Calculated properties

Fe7Ni (C2/m) by GGA-PBEsol => density of electronic states g(E) within roughly 0.2 eV on either side of the Fermi level 0.880 states/eV per atom, spin polarization ratio near the Fermi energy -7.03 %, maximum local spin moment 2.534 μB
Cd2ZnSTe2 (Imm2) by DFT-LDA => volume per atom 27.4 Å³/atom
Li2TaNbO6 (R3), -0.75% uniaxial strain along [0001] by GGA-PBEsol => volume per atom 10.5 Å³/atom
ScFe5Sn2C2 (I4/mmm) by PET-OMat-S (machine-learned potential) (remark: not the ground state) => elastic stiffness constant C44 35.02 GPa
MgCdZnTe3 (P3m1), +0.5% biaxial strain in the (0001) plane by GGA-PBE (remark: doubtful) => average high-frequency dielectric constant 7.694, polarization-averaged long-wavelength refractive index 2.774
PbZnSSe (Pmm2) by DFT-LDA (remark: doubtful: the gap is so narrow that the bands may be inverted) => direction-averaged hole mass m_h (harmonic mean) 0.345 m_e
HfPt3Se8 (C2/m) by GGA-PBEsol (remark: doubtful: it includes the strain energy of another functional's geometry) => formation energy -0.54 eV atom⁻¹
Ta2MnFe (P4/mmm) by GGA-PBE => formation energy -0.21 eV atom⁻¹
HfTaSi4 (F222) by revTPSS (remark: doubtful: it includes the strain energy of another functional's geometry) => formation energy -0.63 eV atom⁻¹
NbW3S8 (P-6m2), +2% uniaxial strain along [0001] by GGA-PBEsol => calculated bandgap 0.00 eV
NbWS2Se2 (P3m1), -1.6% biaxial strain in the (0001) plane by GFN1-xTB (tight binding) => density of electronic states g(E) within roughly 0.2 eV on either side of the Fermi level 0.749 states/eV per atom, strain energy 4.702 meV atom⁻¹, average in-plane stress (tensile positive) -2.754 GPa
SnOS (P2_13) by GGA-PBE => crystallographic density D_x 5.657 g/cm³, a-axis length 5.807 angstrom, mean distance between the tin site and the 3 closest atoms 2.141 angstrom [measured: SnOS (phase not stated): density 5.31 g/cm³ (experimental, not X-ray)]
B1 MgS, +0.75% biaxial strain in the (111) plane by PET-OMat-S (machine-learned potential) => strain energy 0.985 meV atom⁻¹, average in-plane stress (tensile positive) 1.173 GPa
Ge2ZrNbO6 (P4/mmm) by GGA-PBEsol => crystallographic density D_x 5.381 g/cm³, average distance from each atom to its closest neighbor 2.153 angstrom, a-axis length 4.038 angstrom, length of lattice vector c 8.052 angstrom, mean distance between the niobium site and the 6 closest atoms 1.996 angstrom
LiZnN (P4_2/mmc) by DFT-LDA => energy difference ΔE with respect to the F-43m ordered configuration 109.9 meV atom⁻¹
Ta4C5 (I4/m), +1% biaxial strain in the (001) plane by GGA-PBE => volume per atom 12.3 Å³/atom
InBAsSb (P3m1) by PBE+D3 (remark: without LO-TO splitting) => top zone-centre optical mode 570 cm⁻¹
layered hexagonal AlN, +1.2% uniaxial strain along [0001] by GGA-PBE (remark: doubtful) => minimum optical phonon frequency ω_min at the Γ point (imaginary modes negative) 79.55 cm⁻¹
PbZrO3 (Amm2) by GGA-PBEsol (remark: doubtful: it includes the strain energy of another functional's geometry) => formation energy -2.53 eV atom⁻¹
SbFeNi2O6 (R3) by r2SCAN meta-GGA => total magnetic moment per atom 0.50 Bohr magnetons per atom
Li4H4SeSO10 (P1) by HSE06@PBE => calculated bandgap 6.41 eV
SnSiO4 (I4_1md) by vdW-DF2 (remark: doubtful: it includes the strain energy of another functional's geometry) => formation energy -1.90 eV atom⁻¹
cubic LaAlO3, +0.8% biaxial strain in the (001) plane by HSE06@PBE => calculated lowest direct bandgap 5.243 eV [measured: unstrained LaAlO3 (R-3c): band gap 5.6 eV (single crystal, optical measurement)]
MoSSe (P-6m2) by GW (G0W0@PBE) => calculated bandgap 1.06 eV [measured: MoSSe (Janus 1H monolayer, P3m1): optical gap 1.75 eV (monolayer, 77 K, photoluminescence)]